## SnSSe, 2D form, 2L, parallel, top-layer Se over bottom-layer Sn
PBEsol+D3 results
remark: doubtful
E<sub>vac</sub> − E<sub>VBM</sub>: 6.30 eV

## SrTiO<sub>3</sub> (strontium titanate) (space group P4mm, #99)
GGA-PBEsol results
electron band mass: 0.55 mₑ
experimental value: SrTiO3 (Pm-3m): electron mass 1.5 mₑ (a cyclotron mass, at a low temperature, by quantum oscillations, on electron-doped single crystals)

## ZnSiO<sub>3</sub> (zinc metasilicate) (space group C2/m, #12)
SevenNet-l3i5 (machine-learned potential) results
G<sub>Hill</sub>: 60.68 GPa
polycrystalline Young's modulus (Hill): 162.7 GPa
highest zone-center phonon frequency of the computed cell: 885.0 cm⁻¹
VRH Poisson's ratio: 0.341
longitudinal sound speed in the polycrystalline material: 7.246 km/s
transverse elastic wave velocity in the polycrystal: 3.562 km/s

## PdPtAu<sub>2</sub> (space group P-6m2, #187), 3/3 superlattice
LDA results
average volume per atom: 15.6 Å³/atom

## MoSTe, 2D form, 2L, parallel, top-layer Te over bottom-layer Mo
r²SCAN+D3(BJ) results
interlayer binding energy E<sub>b</sub> of the two sheets: 0.425 J m⁻²

## ordered CoGe<sub>0.5</sub>Si<sub>0.5</sub> (space group P2<sub>1</sub>/m, #11)
MACE-MPA-0 (machine-learned potential) results
E<sub>form</sub>: -0.38 eV per atom

## ordered Zr<sub>0.5</sub>Hf<sub>0.5</sub>O<sub>2</sub> (space group Cmmm, #65)
GGA-PBEsol results
remark: doubtful: it includes the strain energy of another functional's geometry
E<sub>form</sub>: -3.49 eV per atom

## ordered ZrSn<sub>0.5</sub>Si<sub>0.5</sub>O<sub>4</sub> (space group I-4m2, #119)
r²SCAN results
crystal density: 5.209 g/cm3
avg. NN distance r<sub>NN</sub>: 1.840 Å
unit cell dimension a: 6.748 Å
c-axis length: 6.402 Å
average distance from Zr to its 4 nearest neighbors: 2.139 Å

## Hf2N2IBr, sheet, two layers, parallel, I over Hf
AM05 results
remark: doubtful
E<sub>vac</sub> − E<sub>VBM</sub>: 5.26 eV

## WS2, sheet, two layers, turned 180°, S over S
PBEsol0 results
E<sub>vac</sub> − E<sub>CBM</sub>: 3.41 eV

## ordered In<sub>0.5</sub>Ga<sub>0.5</sub>Se<sub>0.5</sub>Te<sub>0.5</sub>, 2D form, 2L, parallel, top-layer Te over bottom-layer In
r²SCAN+D3(BJ) results
interlayer binding energy E<sub>b</sub> of the two sheets: 0.244 J m⁻²

## TaNbCN (space group Pmm2, #25), 4/4 superlattice
GGA-PBE results
crystal density: 11.07 g/cm3
avg. NN distance r<sub>NN</sub>: 2.243 Å
unit cell dimension a: 2.875 Å
lattice constant b: 3.009 Å
c-axis length: 20.80 Å
average distance from Nb to its 6 nearest neighbors: 2.256 Å

## Ta<sub>2</sub>VN<sub>3</sub> (space group P-6, #174)
SevenNet-0 (machine-learned potential) results
E<sub>form</sub>: -0.90 eV per atom

## MoVS<sub>2</sub>TeSe (space group P3m1, #156), 1/1 superlattice
PBE+D3(BJ) results
crystal density: 6.107 g/cm3
avg. NN distance r<sub>NN</sub>: 2.451 Å
unit cell dimension a: 3.274 Å
c-axis length: 12.23 Å
average distance from Se to its 3 nearest neighbors: 2.496 Å
average distance from Te to its 3 nearest neighbors: 2.709 Å

## NbS<sub>2</sub> (niobium disulfide), 2D form, bilayer, 180° twist, S above a hollow site
rev-vdW-DF2 results
unit cell dimension a: 3.323 Å
avg. NN distance r<sub>NN</sub>: 2.476 Å
height difference Δz between the highest and lowest atoms: 9.066 Å
distance between the centres of the two layers: 5.928 Å

## K<sub>2</sub>CdPbPSb (space group Pm, #6), 1/1 superlattice
GGA-PBE results
crystal density: 4.221 g/cm3
avg. NN distance r<sub>NN</sub>: 2.961 Å
unit cell dimension a: 7.954 Å
lattice constant b: 4.596 Å
c-axis length: 11.85 Å
conventional unit cell angle β: 90.00 °

## NaLiMgGeO<sub>4</sub> (space group Cm, #8), 1/1 superlattice
GGA-PBEsol results
E<sub>form</sub>: -2.10 eV per atom

## VMoSSeTe<sub>2</sub> (space group P3m1, #156), 2/2 superlattice
GGA-PBE results
net magnetic moment μ: 0.13 μB/atom

## Cd2ZnHgS2Se2 (space group R3m), 2 + 2 superlattice
AM05 results
average volume per atom: 25.9 Å³/atom

## ordered Al<sub>0.5</sub>Ga<sub>0.5</sub>As (space group P3m1, #156), 2/2 superlattice
GGA-PBEsol results
average volume per atom: 23.0 Å³/atom

## InAlNSb (space group P3m1, #156)
GGA-PBEsol results
unit cell dimension a: 3.877 Å
c-axis length: 6.566 Å
crystal density: 5.393 g/cm3
avg. NN distance r<sub>NN</sub>: 2.157 Å
average nearest-neighbor distance for nitrogen atoms: 1.863 Å

## WTiIr2 (space group Pmm2)
GGA-PBEsol results
crystal density: 17.35 g/cm3
avg. NN distance r<sub>NN</sub>: 2.673 Å
unit cell dimension a: 2.781 Å
lattice constant b: 4.446 Å
c-axis length: 4.770 Å
average distance from Ti to its 12 nearest neighbors: 2.753 Å

## Cs<sub>2</sub>CdPbF<sub>6</sub> (space group Fm-3m, #225), 1/1 superlattice
PET-MAD-S 1.6 (machine-learned potential) results
E<sub>form</sub>: -2.74 eV per atom

## SbGaSe<sub>2</sub>S, 2D form
r²SCAN+rVV10 results
remark: doubtful
E<sub>vac</sub> − E<sub>VBM</sub>: 5.61 eV

## CuI (copper(I) iodide), 2D form, bilayer, 180° twist, I above a hollow site
PBE+D3(BJ) results
interlayer binding energy E<sub>b</sub> of the two sheets: 0.322 J m⁻²

## YMnCo (space group Imma, #74)
GGA-PBE results
remark: doubtful: it includes the strain energy of another functional's geometry
E<sub>form</sub>: -0.06 eV per atom

## EuSrAgAuAs<sub>2</sub> (space group P3m1, #156), 1/1 superlattice
rSCAN results
net magnetic moment μ: 1.16 μB/atom

## ordered In<sub>0.5</sub>Ga<sub>0.5</sub>S<sub>0.5</sub>Se<sub>0.5</sub>, 2D form, 2L, θ = 0°, Se-over-hollow registry
PBE+rVV10L results
remark: doubtful
E<sub>vac</sub> − E<sub>VBM</sub>: 6.19 eV

## wurtzite magnesium selenide (space group P6<sub>3</sub>mc, #186)
PET-OMat-S (machine-learned potential) results
E<sub>form</sub>: -1.26 eV per atom
experimental value: MgSe (rocksalt, Fm-3m): formation enthalpy -272.3 kJ/mol (298 K)

## orthorhombic nickel germanide
GGA-PBEsol results
average volume per atom: 13.5 Å³/atom
experimental value: volume 13.40 Å³/atom (diffraction)

## ordered TaWSe<sub>3.5</sub>S<sub>0.5</sub> (space group Pm, #6), 2/2 superlattice
PBE+D3(BJ) results
crystal density: 8.958 g/cm3
avg. NN distance r<sub>NN</sub>: 2.530 Å
unit cell dimension a: 5.781 Å
lattice constant b: 3.337 Å
c-axis length: 25.26 Å
conventional unit cell angle β: 90.01 °

## Pt (space group Fm-3m)
MS2 results
average volume per atom: 14.9 Å³/atom
experimental value: volume 15.08 Å³/atom (diffraction)